Computed values

At the r2SCAN meta-GGA level, Hf2NiP (P2_1/m) shows a mass density of 11.53 g/cm^3, an energy above the convex hull of competing phases of -54 meV atom⁻¹, a cohesive energy Ec of 6.23 eV atom⁻¹ and a DOS at EF of 0.51 per eV per atom. When Lu2CdS4 (Fd-3m) is measured, the volume is 23.41 Å³/atom (diffraction). According to r2SCAN meta-GGA, spinel Lu2CdS4 has a volume per atom of 24 Å³ per atom. According to r2SCAN+rVV10, Al2TeS2 (I41md) has a net magnetic moment μ of 0.0 Bohr magnetons per atom. At the r2SCAN meta-GGA level, inverse spinel zinc orthostannate (P4_122) shows a hydrogenic donor binding energy of 32.5 meV, an orbit radius of a donor electron in the hydrogenic model of 20.0 Å and a static permittivity εs in the screened Coulomb potential of a point charge of 11.0. At the r2SCAN meta-GGA level, CuHg2InS4 (Pmn21) shows a mass density of 6.26 g/cm^3, an energy above the convex hull of competing phases of 16 meV atom⁻¹ and a cohesive energy Ec of 2.79 eV atom⁻¹. At the r2SCAN meta-GGA level, PuPd8 (I4/mmm) shows a volume per atom of 16 Å³ per atom. At the r2SCAN meta-GGA level, NdMn4Si2 (Cmmm) (remark: 4f moments left out) shows a largest atom-resolved magnetic moment of 3.70 μ_B, a spontaneous magnetization of 0.00 T and an abs(P(EF)) of 0.00 %. According to the study of a defect (r2SCAN, against HSE06's band edges, with one trapped carrier's self-interaction removed), lead-site potassium in Pb4TiO6 (Cc) has a formation energy of the defect with the Fermi level at mid-gap, under growth conditions that favour it of -0.30 eV. According to r2SCAN+U, Zn2WO4 (C2/c) has a total (electronic + ionic) dielectric constant of 20. According to r2SCAN meta-GGA, Ca3Fe4V6O24 (P-1) has a shear modulus G of 36 GPa and a tensile modulus of 95 GPa. At the G₀W₀@r2SCAN, before the exciton level, ZnGa2SiAs4 (I-42m) shows a calculated Eg (G0W0, no excitonic correction) of 1.80 eV. At the a constant relaxation time in r2SCAN with spin-orbit coupling level, Ga2SnTe (I-42d) (temperature: 300, doping: 20) shows a Seebeck coefficient at 300 K and an electron concentration of 10²⁰ cm⁻³ in the constant relaxation time approximation of -86 μV K⁻¹ and a CRTA Seebeck coefficient α at a p-type carrier density of 10²⁰ cm⁻³ and 300 K of 81 μV K⁻¹. At the HSE06 hybrid DFT level, kurgantaite SrCaB5O9Cl·H2O shows a calculated smallest valence-to-conduction band separation at the same k-point of 7.27 eV, a mass density of 3.00 g/cm^3 and an energy above the convex hull of competing phases of 5 meV atom⁻¹. According to r2SCAN, without spin-orbit coupling, averaged at 300 K, over all directions, Ca12Bi7Ge12SbO48 (R-3) has an average effective mass of holes of 6.21 m_e. At the the study of doping limits (r2SCAN, against HSE06's band edges) level, Ba4SrAu2O8 (I4/mmm) shows an EC − EF at the n-type doping limit of 1.535 eV and a Fermi-level limit for hole doping, measured upward from the top of the valence band of 0.54 eV. According to r2SCAN+U, β-BiFeO3 (Pnma) has a calculated smallest valence-to-conduction band separation at the same k-point of 2.25 eV. According to G₀W₀@r2SCAN, Zn2SnS4 (I-42m) has a calculated difference between the direct and fundamental G0W0 band gaps without excitonic effects of 0.00 eV. According to PBE0, SrSi7N10 (Pc) has a net magnetic moment μ of 0.0 Bohr magnetons per atom. At the r2SCAN meta-GGA level, Fe3CoIn (Cm) shows a ΔEf of 0.1 eV atom⁻¹. According to r2SCAN meta-GGA, Sc2Ni3P4 (P-4m2) has a volume per atom of 14 Å³ per atom. According to r2SCAN+rVV10, BaRuP (P4/nmm) has a net magnetic moment μ of 0.0 Bohr magnetons per atom. According to HSE06 hybrid DFT, Sr8Sb4OF2 (I4/mmm) has a calculated smallest valence-to-conduction band separation at the same k-point of 1.54 eV. At the HSE06 hybrid DFT level, Al2Ge2O7 (P21/c) shows a calculated band gap of 5.4 eV. At the r2SCAN+U level, a neutral vanadium vacancy defect in barium pyrovanadate (Ba2V2O7) (P-1) (V-rich conditions) shows a ΔEf of 10.1 eV.